Computed values

Within PBE+U, Fe4O3F5 [Cmcm] is found to have a magnetization M of 0.1 Bohr magnetons per atom.

cubic perovskite BZO (+2% (111) biaxial strain) was studied in PET-MAD-S 1.6 (machine-learned potential), where its strain energy Es equals 10.67 meV atom⁻¹ and its average in-plane stress (σxx + σyy)/2 (tensile > 0) equals 5.635 GPa.

Within SevenNet-0 (machine-learned potential), SnCdF4 [R-3m, No. 166] is found to have an atomic volume of 15 Å³ per atom.

Within HSE06@PBE, ordered Cd0.75Zn0.25S [P-43m, No. 215] (ε_biax = +1% in the (001) plane, all other strains zero) is found to have a calculated minimum direct band gap of 2.237 eV.

Within PBE, scandium niobate [P21/c, No. 14] is found to have an enthalpy of formation of -2.9 eV/atom.

GaAlO3 [R32, No. 155] (-1.2% (10-10) biaxial strain) was studied in PBE, where its length of lattice vector c equals 13.21 Å, its calculated density equals 5.180 g/cm3, its ⟨dNN⟩ equals 1.898 Å, its minimum first-shell distance around Ga equals 1.921 Å, its longest Ga bond length in the first coordination shell equals 2.119 Å and its lattice strain Δd/d0 of the (10-10) planes equals 0.877 %.

Within PBE, BiSbN2Cl2 [Cmmm] (at 1.5 GPa) is found to have a length of lattice vector a of 7.234 Å, a cell parameter along the b axis of 10.12 Å, a length of lattice vector c of 3.244 Å, a calculated density of 6.007 g/cm3, a ⟨dNN⟩ of 2.330 Å and a minimum first-shell distance around N of 2.094 Å.

Within HSE06@PBE, ordered Sn0.25Si0.75O2 [C2/m, No. 12] (+2% uniaxial deformation along [010], cell otherwise fixed) is found to have a calculated minimum direct band gap of 4.656 eV.

Within PBEsol, antifluorite dipotassium oxide [Fm-3m, No. 225] (+0.8% [111] uniaxial strain) is found to have a strain energy Es of 0.077 meV atom⁻¹ and an axial stress under uniaxial loading (tensile positive) of 0.187 GPa.

Sr2TiRuO6 [I4/m] (+1.2% biaxial strain in the (001) plane) was studied in rev-vdW-DF2, where its mean density of states in a window of roughly ±0.2 eV centred on EF equals 0.280 states/eV per atom, its spin polarization P close to the Fermi level equals -64.36 % and its largest atomic spin magnetic moment equals 1.372 μB.

Ga3As2Sb [P2/m, No. 10] was studied in r2SCAN, where its atomic volume equals 21 Å³ per atom.

rock-salt yttrium monosulfide (2 GPa) was studied in PBE, where its atomic volume equals 21 Å³ per atom. Experimentally, YS (Fm-3m) at ambient pressure has a volume of 20.65 Å³/atom (diffraction).

In3GaAsP3 [Pmm2, No. 25] was studied in PBEsol, where its calculated density equals 4.895 g/cm3, its ⟨dNN⟩ equals 2.498 Å, its length of lattice vector a equals 4.107 Å, its cell parameter along the b axis equals 4.120 Å, its length of lattice vector c equals 11.67 Å and its average of the 4 shortest interatomic distances from the P site equals 2.518 Å.

cobalt gallate [Fd-3m, No. 227] (+2% [110] uniaxial strain) was studied in revPBE, where its calculated minimum direct band gap equals 0.914 eV.

Within PBEsol, ZrGeO4 [P4/nbm] is found to have a lowest optical phonon frequency at Γ (imaginary shown as negative) of 140.9 cm⁻¹.

Co3NiSi8 [Pm-3m, No. 221] (-4.5% (110) biaxial strain) was studied in GFN1-xTB (tight binding), where its strain energy Es equals 43.56 meV atom⁻¹ and its average in-plane stress (σxx + σyy)/2 (tensile > 0) equals -12.42 GPa.

Within PET-OMat-S (machine-learned potential), ordered Mg0.5Zn0.5O [R-3m, No. 166] (at the lattice parameters of MgMnO2) (remark: without LO-TO splitting) is found to have a highest Γ-point phonon frequency of 483 cm⁻¹.

wurtzite silicon carbide (+0.5% (0001) biaxial strain) was studied in PBE, where its atomic volume equals 11 Å³ per atom. Measurements on unstrained SiC (P63mc) find a volume of 10.34 Å³/atom (diffraction).

Within r2SCAN, L12 FePd3 [Pm-3m, No. 221] (+2.4% (110) biaxial strain) is found to have a mean density of states in a window of roughly ±0.2 eV centred on EF of 0.614 states/eV per atom, a mean Fermi speed of 3.871 10⁵ m/s, a spin polarization P close to the Fermi level of -47.87 % and a largest atomic spin magnetic moment of 3.504 μB. As measured, unstrained FePd3 (Pm-3m) has an ordered moment of 3 μB (for Fe, neutron diffraction).

Within PBEsol, HfPbSi2O8 [I-4m2, No. 119] is found to have a calculated density of 7.043 g/cm3, a ⟨dNN⟩ of 1.726 Å, a length of lattice vector a of 6.656 Å, a length of lattice vector c of 6.065 Å and an average of the 8 shortest interatomic distances from the Pb site of 2.260 Å.

Within r2SCAN, KLaHf2O6 [Fm-3m, No. 225] (remark: doubtful) is found to have a mh* (harmonic average over directions) of 1.411 m0.

Within PBE, AlB4P5 [R3m, No. 160] is found to have an enthalpy of formation of -0.3 eV/atom.

Within PBE+D3(BJ), Sb2SeTe2 [R3m, No. 160] is found to have an atomic volume of 30 Å³ per atom. In the lab, Sb2SeTe2 (R-3m) shows a volume of 30.32 Å³/atom (302 K, diffraction).

1T-hafnium diselenide was studied in HSEsol, where its calculated band gap equals 0.9 eV. Experiment gives it a band gap of 1.22 eV (CdI2-type layered hexagonal, single crystal, 300 K, optical absorption).

CoPd [P-6m2, No. 187] (-1.5% [0001] uniaxial strain) was studied in MACE-MPA-0 (machine-learned potential), where its lowest optical phonon frequency at Γ (imaginary shown as negative) equals 132.1 cm⁻¹.

Within PBEsol, BaAg2TiSe4 [I222, No. 23] (-2% (001) biaxial strain) is found to have a length of lattice vector a of 6.482 Å, a cell parameter along the b axis of 7.338 Å, a length of lattice vector c of 8.583 Å, a calculated density of 5.831 g/cm3, a ⟨dNN⟩ of 2.541 Å and a minimum first-shell distance around Se of 2.394 Å.

LaYLu2O6 [P-3m1, No. 164] was studied in LDA, where its calculated density equals 7.582 g/cm3, its ⟨dNN⟩ equals 2.178 Å, its length of lattice vector a equals 3.687 Å, its length of lattice vector c equals 12.53 Å and its average of the 2 shortest interatomic distances from the Lu site equals 2.129 Å.

silicon pyrophosphate [P63/m, No. 176] was studied in r2SCAN, where its mh* (harmonic average over directions) equals 1.868 m0.

Bi2RuFeO6 [R3, No. 146] (+2.4% (0001) biaxial strain) was studied in r2SCAN (remark: not the ground state), where its magnetization M equals 0.5 Bohr magnetons per atom.

TaTiMo2 [P2/m, No. 10] was studied in PBE, where its atomic volume equals 16 Å³ per atom.

Sn4Ge3Pb3 [Imm2, No. 44] was studied in PBEsol, where its calculated band gap equals 0.0 eV.

Within LDA, ScTiN2 [P4/mmm, No. 123] (remark: without LO-TO splitting) is found to have a highest Γ-point phonon frequency of 626 cm⁻¹.